Calculated properties

- HfPt2Ga [P63/mmc]: PET-OMAD-S (machine-learned potential) volume 17 Å³/atom
- AuLaSe<sub>2</sub> [Pnnm]: SevenNet-l3i5 (machine-learned potential) shear modulus (Hill average) 9.13 GPa, Young's modulus (Hill average) 25.28 GPa, Poisson's ratio (Hill average) 0.385, longitudinal speed of sound in a polycrystal 2.653 km/s, transverse speed of sound in a polycrystal 1.149 km/s, elastic Debye temperature 124.8 K
- Pb2SeTe [R-3m], +3% biaxial strain in the (0001) plane: LDA calculated smallest direct gap 0.501 eV [experiment: unstrained PbSe0.5Te0.5 (alloy, Fm-3m): band gap 0.3 eV (300 K, optical gap)]
- PtCoW [Imm2]: optB88-vdW density of states within about 0.2 eV of the Fermi level 0.814 states/eV per atom, mean Fermi velocity 3.905 10⁵ m/s
- InB<sub>3</sub>N<sub>3</sub>P [R3m]: LAK (remark: doubtful: it includes the strain energy of another functional's geometry) formation energy -0.2 eV/atom
- AlLaCO [R-3m]: HSE06 formation energy -1.5 eV/atom
- GaRhVTi [F-43m]: HISS largest spin moment on one atom 2.594 μB
- Al<sub>3</sub>AsSb<sub>2</sub> [P3m1], (0001) biaxial strain, ε = -1.6%: r2SCAN volume 27 Å³/atom
- post-perovskite MgGeO<sub>3</sub>, (010) biaxial strain, ε = +2%: HSE06+BSE refractive index at 589 nm with excitons 1.957 [experiment: unstrained MgGeO3 (phase not stated): refractive index 1.759 (at 589 nm, greatest principal value)]
- Ga<sub>2</sub>NiHf<sub>6</sub> [P-62m]: r2SCAN lowest optical phonon at the zone centre (negative if imaginary) 91.78 cm⁻¹
- ordered Mg<sub>0.5</sub>Cd<sub>0.5</sub>Te [P-4m2]: PBEsol calculated band gap 1.4 eV
- Ta8ZrNb3 [C2/m]: PET-OMAD-S (machine-learned potential) formation energy 0.0 eV/atom
- Cu<sub>3</sub>Pd<sub>2</sub>NiP<sub>6</sub> [R-3]: PBEsol bulk modulus 140 GPa
- ordered Ge<sub>0.9</sub>Si<sub>0.1</sub> [R3m]: r2SCAN lattice constant a 3.995 Å, lattice constant c 48.88 Å, density 5.028 g/cm³, mean distance to the nearest neighbour 2.438 Å
- PbSnAu<sub>2</sub>Na<sub>2</sub>O<sub>4</sub> [C2], in the Ag<sub>2</sub>Au<sub>2</sub>SnPbO<sub>4</sub> lattice: HSE06 calculated smallest direct gap 2.258 eV
- AlGa<sub>5</sub>P<sub>4</sub>Sb<sub>2</sub> [Pmm2], (001) biaxial strain, ε = +1.5%: MACE-MPA-0 (machine-learned potential) volume 24 Å³/atom
- ordered SrZn<sub>1.5</sub>Hg<sub>0.5</sub>Al<sub>2</sub> [Amm2]: SCAN (remark: doubtful: it includes the strain energy of another functional's geometry) formation energy -0.4 eV/atom
- Zn<sub>3</sub>Hf [Pm-3m]: r2SCAN-L (remark: doubtful: it includes the strain energy of another functional's geometry) formation energy -0.2 eV/atom
- Ba4Au2AsP [P2/m]: PET-MAD-S 1.6+D3(BJ) (machine-learned potential) (remark: without LO-TO splitting) highest zone-center phonon 205 cm-1
- Al<sub>2</sub>W [Cmcm]: r2SCAN (remark: without LO-TO splitting) highest zone-center phonon 429 cm-1
- InLuY<sub>2</sub>Mg<sub>2</sub> [P-3m1], (0001) biaxial strain, ε = +0.75%: PBEsol calculated band gap 0.0 eV
- YScN<sub>2</sub> [P4/nmm]: r2SCAN formation energy -2.1 eV/atom
- SnAg<sub>2</sub>MgTe<sub>4</sub> [P-42m]: SevenNet-l3i5 (machine-learned potential) (remark: without LO-TO splitting) highest zone-center phonon 225 cm-1
- InCd<sub>2</sub>KSe<sub>4</sub> [I-42m], (001) biaxial strain, ε = +3%: PBEsol (remark: doubtful: it relaxed to a cell whose proportions differ from the given one's by over 8%) lowest optical phonon at the zone centre (negative if imaginary) 34.70 cm⁻¹
- La<sub>4</sub>Ba<sub>2</sub>SO<sub>7</sub> [R3m], (0001) biaxial strain, ε = +4.5%: HSE06 (remark: without LO-TO splitting) highest zone-center phonon 443 cm-1
- CuNi<sub>2</sub>Ru [P-6m2], (11-20) biaxial strain, ε<sub>∥</sub> = +1%, ε<sub>⊥</sub> = 0: PBEsol density of states within about 0.2 eV of the Fermi level 1.104 states/eV per atom, mean Fermi velocity 3.131 10⁵ m/s, energy relative to the unstrained cell 3.796 meV/atom, mean in-plane stress, positive in tension 5.031 GPa
- AlYPAs [P3m1]: r2SCAN (remark: without LO-TO splitting) highest zone-center phonon 430 cm-1
- SnRh<sub>2</sub>Ba [R-3m], uniaxial strain ∥ [0001]: +0.75%: r2SCAN lowest optical phonon at the zone centre (negative if imaginary) 54.24 cm⁻¹
- GaZnAg<sub>2</sub> [Cmmm]: HSE06 (remark: doubtful: it relaxed to a cell whose proportions differ from the given one's by over 8%) density of states within about 0.2 eV of the Fermi level 0.278 states/eV per atom, mean Fermi velocity 10.77 10⁵ m/s
- YTlPbI6 [P312]: MS-PBEl calculated smallest direct gap 3.517 eV
- Ta2Nb3VC6 [P3m1]: MACE-MPA-0 (machine-learned potential) lowest optical phonon at the zone centre (negative if imaginary) 83.19 cm⁻¹
- Cu<sub>3</sub>Zr<sub>2</sub>Si [R-3m]: PBEsol Drude plasma energy (along c) 4.142 eV, resistivity times mean free path, ρλ (mean over directions) 12.71 10⁻¹⁶ Ω m², resistivity times mean free path, ρλ (in the basal plane) 15.60 10⁻¹⁶ Ω m², resistivity times mean free path, ρλ (along c) 9.283 10⁻¹⁶ Ω m², Poisson's ratio (Hill average) 0.287, longitudinal speed of sound in a polycrystal 5.762 km/s